YbMnGe (P-62m): theory against experiment

### Volume
| source | value | notes |
|---|---|---|
| expt. | 19.18 Å³/atom | diffraction |
| r²SCAN | 19.9 Å³/atom | calculated |